First-principles data

Within PET-OMAD-S (machine-learned potential), Lu2AgLiS4 in Pm, no. 6 is found to have a volume per atom of 20.9 Å3/atom.

Within PET-OMat-S+D3(BJ) (machine-learned potential), BiSbI6 in R-3, no. 148 is found to have a volume per atom of 41.2 Å3/atom.

Within PBEsol, MnCu in R-3m (remark: doubtful) is found to have a volume per atom of 10.9 Å3/atom.

ZrCoH3 in Cmcm was studied in PBE, where its volume per atom equals 7.9 Å3/atom.

Sn4HfGe3N8 in Pm was studied in LDA, where its volume per atom equals 14.1 Å3/atom.

When AsI3 (R-3) is measured, the volume is 40.19 Å³/atom (diffraction). Within PET-OMAD-S+D3(BJ) (machine-learned potential), AsI3 in R-3, no. 148 is found to have a volume per atom of 32.7 Å3/atom.

Within PET-MAD-S 1.6 (machine-learned potential), HfTiSi2 in P21/m, no. 11 is found to have a volume per atom of 15.9 Å3/atom.

Experimentally, NbN (P63/mmc) has a volume of 10.55 Å³/atom (diffraction). Within SevenNet-0 (machine-learned potential), δ′-NbN is found to have a volume per atom of 11.0 Å3/atom.

Within SevenNet-l3i5 (machine-learned potential), Li2PtSb in F-43m, no. 216 is found to have a volume per atom of 16.1 Å3/atom.

In experiments on CsPbBr3 (Pm-3m), the volume is 40.45 Å³/atom (diffraction). Within PBEsol, cubic CsPbBr3 is found to have a volume per atom of 40.4 Å3/atom.

Within r²SCAN+rVV10, Pb2SeS in P4/mmm, no. 123 is found to have a volume per atom of 27.5 Å3/atom.

Within LDA, ScGaF6 in R-3 is found to have a volume per atom of 12.1 Å3/atom.

CoNiAl2 in P4/mmm, no. 123 was studied in LDA, where its volume per atom equals 11.1 Å3/atom.

Sr2ZrTiO6 in Fm-3m was studied in PBE, where its volume per atom equals 13.4 Å3/atom.

Measurements on Te (P3121) find a volume of 33.94 Å³/atom (diffraction). Te in Pm-3m was studied in PBE+D3, where its volume per atom equals 32.6 Å3/atom.

In the lab, Sr3GaN3 (P63/m) shows a volume of 19.25 Å³/atom (235 K, diffraction). Within PET-OMat-S (machine-learned potential), Sr3GaN3 in P63/m, no. 176 is found to have a volume per atom of 19.6 Å3/atom.